At the hybrid DFT (HSE06) level, ordered Mg0.8Cd0.2S (C2/m, no. 12) shows a calculated smallest direct band-gap energy Eg,dir of 3.20 eV.
According to DFT (r2SCAN), U2Ni3Si (P63/mmc) has a cell volume per atom of 14.7 Å³/atom.
At the DFT (r2SCAN) level, iron aluminum silicide (Fe2AlSi2) (Pcca, no. 54) shows a largest atomic magnetic moment of 1.38 μB, a saturation magnetization of 0.00 T and a magnitude of the spin polarization at the Fermi level of 0.0 %.
At the hybrid DFT (HSE06) level, Cs2AuCl (P4/mmm) shows a calculated band-gap energy of 2.63 eV.
At the DFT (r2SCAN) level, titanium molybdenum antimonide (Ti5MoSb2) (I4/mcm, no. 140) shows a cell volume per atom of 18.1 Å³/atom.
At the DFT (PBEsol) level, Sm2Mg3Hg (R-3m) shows a Hubbard-I promotion energy of an f electron into empty conduction states of 5.4 eV.
At the DFT (r2SCAN) level, CaCoGe2 (Cmcm) shows a density of 5.60 g/cm^3, a signed distance to the hull of all other phases (positive above) of 51 meV atom⁻¹, a crystal binding energy relative to isolated atoms of 4.05 eV/atom and a density of states at the Fermi energy of 0.31 per eV per atom.
At the DFT (r2SCAN) level, SrHg (Pm-3m) shows a cell volume per atom of 31.2 Å³/atom. When it is measured, the volume is 30.93 Å³/atom (diffraction).
At the r2SCAN+rVV10 level, sodium chromium chloride (NaCrCl2) (P2/c, no. 13) shows a density of 2.44 g/cm^3, a signed distance to the hull of all other phases (positive above) of 303 meV atom⁻¹ and a crystal binding energy relative to isolated atoms of 3.19 eV/atom.
According to DFT (r2SCAN), silver bismuth vanadium oxide (AgBi2VO6) (Cm, no. 8) has a bulk modulus B of 71 GPa.
According to DFT (r2SCAN), SrTcAsF (P4/nmm) has a heat of formation of -2.00 eV/atom.
According to r2SCAN+rVV10, KSiB3 (R-3m, no. 166) has a density of 2.58 g/cm^3, a signed distance to the hull of all other phases (positive above) of -26 meV atom⁻¹ and a crystal binding energy relative to isolated atoms of 5.04 eV/atom.